{"formula": "Sb2Se2Te", "case": "bismuth dopant on a tellurium site (BiTe) in a sheet, on 1 of 7 sublattice sites", "xc": "GGA-PBE", "a-axis lattice constant [Å]": 4.154, "z_max − z_min of the atomic positions [Å]": 7.230, "mean dopant–neighbour distance over the 6 closest atoms [Å]": 3.153, "ΔA_atom/A_atom [%]": 0.104}
{"formula": "SrCaOsH6", "sg": "F-43m", "case": "ruthenium dopant on an osmium site (RuOs), on 1 of 4 sublattice sites", "xc": "r²SCAN", "a-axis lattice constant [Å]": 7.428, "mean dopant–neighbour distance over the 6 closest atoms [Å]": 1.713, "change in average atomic volume [%]": -0.278}
{"formula": "In2AsSb", "sg": "P-4m2", "case": "Te substituting for As, 1 in 8", "xc": "r²SCAN", "a-axis lattice constant [Å]": 4.521, "c-axis lattice parameter [Å]": 6.367, "mean dopant–neighbour distance over the 4 closest atoms [Å]": 2.956, "change in average atomic volume [%]": 2.327}
{"formula": "ordered In0.5Al0.5P0.5Sb0.5", "sg": "R3m", "case": "tellurium dopant on an antimony site (TeSb), on 1 of 7 sublattice sites", "xc": "GGA-PBE", "a-axis lattice constant [Å]": 4.280, "c-axis lattice parameter [Å]": 21.35, "mean dopant–neighbour distance over the 4 closest atoms [Å]": 2.833, "change in average atomic volume [%]": 0.704}
{"formula": "NbW3S8", "sg": "P-6m2", "case": "Se substituting for S (site 3 of 4), 1 in 24", "xc": "PBE+D3(BJ)", "a-axis lattice constant [Å]": 3.193, "c-axis lattice parameter [Å]": 24.15, "mean dopant–neighbour distance over the 3 closest atoms [Å]": 2.537, "change in average atomic volume [%]": 0.623}
{"formula": "PdNiSi2", "sg": "Pmc21", "xc": "GGA-PBE", "a-axis lattice constant [Å]": 3.399, "b-axis length [Å]": 5.928, "c-axis lattice parameter [Å]": 5.409, "ρ [g/cm^3]": 6.742, "mean nearest-neighbour distance [Å]": 2.348, "min. internuclear distance [Å]": 2.325}
{"formula": "AlB2-type hafnium diboride", "case": "carbon dopant on a boron site (CB), on 1 of 16 sublattice sites", "xc": "GGA-PBEsol", "a-axis lattice constant [Å]": 3.107, "c-axis lattice parameter [Å]": 3.458, "mean dopant–neighbour distance over the 3 closest atoms [Å]": 1.768, "change in average atomic volume [%]": -0.955}
{"formula": "Tl2MnGeTe4", "sg": "I-42m", "xc": "GGA-PBEsol", "a-axis lattice constant [Å]": 8.314, "c-axis lattice parameter [Å]": 6.756, "experimental value": "a = 8.399, c = 6.963 Å"}
{"formula": "platinum", "case": "(001) surface slab, slab thickness of about 10 Å", "xc": "GGA-PBE", "a-axis lattice constant [Å]": 2.805, "mean nearest-neighbour distance [Å]": 2.775, "z_max − z_min of the atomic positions [Å]": 7.804}
{"formula": "HgAl2S4", "sg": "P-42m", "xc": "GGA-PBE", "a-axis lattice constant [Å]": 5.250, "c-axis lattice parameter [Å]": 5.902}
{"formula": "Ga6N3P2As", "sg": "P1", "xc": "GGA-PBEsol", "a-axis lattice constant [Å]": 3.512, "b-axis length [Å]": 5.749, "c-axis lattice parameter [Å]": 9.484}
{"formula": "palladium monoselenide", "sg": "P-3m1", "case": "gold dopant on a palladium site (AuPd), on 1 of 18 sublattice sites", "xc": "GGA-PBE", "a-axis lattice constant [Å]": 3.895, "c-axis lattice parameter [Å]": 5.752, "mean dopant–neighbour distance over the 8 closest atoms [Å]": 2.773, "change in average atomic volume [%]": 0.848}
{"formula": "TiIrO4", "sg": "Pmmm", "case": "P substituting for O (next to 1 Ir and 2 Ti), 1 in 16", "xc": "GGA-PBE", "a-axis lattice constant [Å]": 3.131, "b-axis length [Å]": 6.430, "c-axis lattice parameter [Å]": 6.846, "mean dopant–neighbour distance over the 3 closest atoms [Å]": 2.247, "change in average atomic volume [%]": 5.752}
{"formula": "ordered Ga0.75Al0.25Sb0.5As0.5", "sg": "P-4m2", "xc": "GGA-PBEsol", "a-axis lattice constant [Å]": 4.187, "c-axis lattice parameter [Å]": 11.79}
{"formula": "diplatinum silicide", "sg": "Fmmm", "case": "iron dopant on a platinum site (FePt), doped at 1 in 16, biaxially strained by +1.2% in the (110) plane", "xc": "GGA-PBEsol", "a-axis lattice constant [Å]": 5.499, "b-axis length [Å]": 5.622, "c-axis lattice parameter [Å]": 6.022, "mean dopant–neighbour distance over the 10 closest atoms [Å]": 2.664, "change in average atomic volume [%]": -0.377}
{"formula": "InGa4AlN6", "sg": "P3m1", "case": "iron dopant on a gallium site (FeGa) (site 2 of 4), x_Fe = 25%", "xc": "GGA-PBEsol", "a-axis lattice constant [Å]": 3.206, "c-axis lattice parameter [Å]": 15.87, "mean dopant–neighbour distance over the 4 closest atoms [Å]": 1.952, "change in average atomic volume [%]": -0.732}